K2OsCl4Br2 (space group Imm2), at 1.5 GPa
functional: PBEsol
longest Os–X distance (X = first-shell neighbor): 2.452 angstrom
change in cell volume: -6.988 %

rhombohedral potassium hexafluoroarsenate(V)
functional: PBE
average volume per atom: 15.5 Å^3/atom
lab value: volume = 14.17 Å³/atom (291 K, diffraction)

NbZr2O6 (space group P-3m1), +2.4% biaxial strain in the (0001) plane
functional: PBEsol
E(ε) − E(0): 9.917 meV/atom
average in-plane normal stress (+ tensile, − compressive): 6.165 GPa

Co4GeSi3 (space group R3, no. 146), 2.5 GPa
functional: PET-MAD-S 1.6 (machine-learned potential)
average volume per atom: 10.7 Å^3/atom